DFT results

| Compound | Space group | Case | Functional | Remark | Result | measured |
|---|---|---|---|---|---|---|
| TaVW2S8 (tantalum vanadium tungsten sulfide) | Pmm2 | - | SevenNet-0 (machine-learned potential) | doubtful: it includes the strain energy of another functional's geometry | formation energy from the elements -0.88 eV per atom | - |
| SnZrBi2Br2 | - | sheet | vdW-DF-cx | doubtful | DOS near EF (about ±0.2 eV) 0.476 states/eV per atom | - |
| WC-type tantalum arsenide | - | - | GGA-PBEsol | - | elastic stiffness coefficient c33 378.9 GPa; elastic stiffness coefficient c44 195.3 GPa; ν (Hill average) 0.247; polycrystalline P-wave velocity 5.232 km s⁻¹; polycrystalline transverse sound velocity 3.032 km s⁻¹; Debye temperature derived from elastic moduli 389.1 K | - |
| MgZn7S6Se2 | P3m1 | +3% biaxial strain in the (0001) plane | PBEsol+D3(BJ) | - | calculated Eg^dir 1.471 eV | - |
| TiNbN2 | R-3m | - | MACE-MPA-0 (machine-learned potential) | - | lowest optical phonon frequency at Γ (imaginary shown as negative) 106.2 cm-1 | - |
| CdGeO6Ti2 | R3 | same cell size and shape as MgGeTi2O6 | r2SCANh | - | calculated Eg^dir 2.573 eV | - |
| ZrTi3N4 (zirconium titanium nitride) | I4/mmm | - | GGA-PBEsol | - | volume 10.0 Å³/atom | - |
| Al3As2GaSb2 | Pm | uniaxial [010] strain of -1% | r²SCAN | without LO-TO splitting | top zone-centre optical mode 353 cm-1 | - |
| Si3C | P3m1 | - | GFN1-xTB (tight binding) | - | DOS near EF (about ±0.4 eV) 0.180 states/eV per atom | - |
| ClNZr2 | P-6m2 | (0001) biaxial strain, ε = +1.2% | GGA-PBE | - | strain perpendicular to the (0001) plane -0.500 % | - |
| MgZn2O3 (magnesium zinc oxide) | P6_3mc | - | HSE06@PBE | - | calculated Eg^dir 3.060 eV | MgZn2O3 (alloy, P63mc): band gap = 3.99 eV (film, optical transmission) |
| Al2CNTi4 | P-3m1 | (10-10) biaxial strain, ε = -1.2% | PET-OMAD-S (machine-learned potential) | - | total energy per atom referenced to zero strain 3.681 meV atom⁻¹; average in-plane stress (tensile positive) -3.748 GPa | - |
| ZrSi5N8 | Pm | - | GFN1-xTB (tight binding) | - | volume 12.0 Å³/atom | - |
| ReAg2Cl6 | R-3 | - | r2SCAN+rVV10 | not the ground state | calculated electronic band gap 1.41 eV | - |
| GeInSbTe4 | I-4m2 | same cell size and shape as GeBiSbTe4 | GGA-PBE | doubtful | DOS near EF (about ±0.2 eV) 0.342 states/eV per atom | - |
| Ca2HfZrO6 | P4/mmm | - | SevenNet-0 (machine-learned potential) | without LO-TO splitting | top zone-centre optical mode 816 cm-1 | - |
| zinc blende ZnTe | - | (001) biaxial strain, ε = +0.75% | PBE+D3 | - | volume 29.4 Å³/atom | unstrained ZnTe (F-43m): volume = 28.22 Å³/atom (diffraction) |
| Bi3Sb5 (bismuth antimonide) | R3m | (0001) biaxial strain, ε = +0.75% | GGA-PBEsol | - | total energy per atom referenced to zero strain 1.005 meV atom⁻¹; average in-plane stress (tensile positive) 0.679 GPa | - |
| inverse perovskite AlNSc3 | - | - | GGA-PBE | - | density of states at the Fermi level 0.499 states/eV per atom | - |
| HfZr3O8 (hafnium zirconium oxide) | P4/mmm | - | revPBE | - | calculated electronic band gap 3.39 eV | - |
| CCdSeSi | P3m1 | - | LDA | - | calculated electronic band gap 0.00 eV | - |
| GaIn3SeTe3 | Immm | uniaxial [100] strain of +0.8% | r²SCAN | doubtful | total energy per atom referenced to zero strain 0.426 meV atom⁻¹ | - |
| Hf2TiMoSi4 (hafnium titanium molybdenum silicide) | Pmmm | - | GGA-PBE | - | formation energy from the elements -0.35 eV per atom | - |
| VTiTaC3 (vanadium titanium tantalum carbide) | I4mm | (001) biaxial strain, ε = -1.6% | PET-OMat-S (machine-learned potential) | - | volume 10.0 Å³/atom | - |